Simulation summary

hafnium zirconate (P-4m2) was studied in GGA-PBE (remark: doubtful), where its static dielectric constant ε$_{0}$ equals 137.8. When Hf0.5Zr0.5O2 (orthorhombic Pca2_1 (ferroelectric), Pca21) is measured, the static permittivity is 32 (film, 10 nm, 300 K, capacitance-electric field measurement).
Co$_{2}$Ni$_{3}$Si$_{10}$ (I4/mmm) was studied in GGA-PBEsol, where its atomic volume equals 12.7 Å³ per atom.
B27 titanium monosilicide (+1.6% uniaxial deformation along [010], cell otherwise fixed) was studied in GGA-PBEsol, where its N(E) within ~0.2 eV of E$_{F}$ equals 0.300 states/eV per atom, its strain energy per atom equals 2.537 meV/atom and its stress along the uniaxial loading direction (positive for tension) equals 4.369 GPa.
Within MACE-MPA-0+D3(BJ) (machine-learned potential), GaB$_{3}$N$_{2}$P$_{2}$ (Imm2) (biaxial ε$_{∥}$ = +1.6%, (010) plane) is found to have a frequency of the lowest Γ-point optical mode (negative values denote imaginary frequencies) of -315.2 1/cm.